Calculated properties

At the rMS-RPBEl level, CoTe2 in P-3m1 shows a volume of 22.2 Å3/atom. In experiments on CoTe2 (Pnnm), the volume is 21.60 Å³/atom (diffraction).

At the MACE-MPA-0 (machine-learned potential) level, Ga₃BP₄ in No. 115 shows a volume of 18.3 Å3/atom.

According to r²SCAN+rVV10, SnPb₅Se₆ in No. 162 has a volume of 29.0 Å3/atom.

At the r²SCAN+SOC level, LiCu3TiTe4 in P-43m shows a volume of 25.1 Å3/atom.

At the DFT-r2SCAN level, CaFe2O4-type strontium indate shows a volume of 13.3 Å3/atom. In experiments on SrIn2O4 (Pnma), the volume is 13.10 Å³/atom (diffraction).

At the PBEsol0 level, PbTe in P63/mmc (+0.8% uniaxial strain along [11-20]) shows a volume of 33.9 Å3/atom. When unstrained PbTe (Fm-3m) is measured, the volume is 33.90 Å³/atom (diffraction).

At the SevenNet-0 (machine-learned potential) level, CuAuSn in No. 131 (remark: doubtful: it relaxed to a cell whose proportions differ from the given one's by over 8%) shows a volume of 20.0 Å3/atom.

At the PET-MAD-S 1.6 (machine-learned potential) level, Cs₂AuH in No. 166 shows a volume of 39.4 Å3/atom.

According to DFT-r2SCAN, MgTiCu4 in Cmmm has a volume of 13.3 Å3/atom.

According to DFT-PBEsol, Hf₄AlSiC₂ in No. 187 has a volume of 15.7 Å3/atom.

According to DFT-HSE06, ordered RbKSe₀.₇₅S₀.₂₅ in No. 6 has a volume of 35.7 Å3/atom.

According to optPBE-vdW, Mg₃Al₂Se₆ in No. 146 has a volume of 27.0 Å3/atom.

At the WC level, V₃Se in No. 223 shows a volume of 13.1 Å3/atom.

According to GFN1-xTB (tight binding), B₄N₃P in No. 8 (under biaxial strain of -1% in the (001) plane) has a volume of 7.3 Å3/atom.

According to PET-MAD-S 1.6+D3(BJ) (machine-learned potential), AgCd₂AlTe₄ in No. 121 (at a pressure of 1.5 GPa) has a volume of 31.2 Å3/atom.

According to DFT-HSE06, HfCrAg in No. 129 has a volume of 16.8 Å3/atom.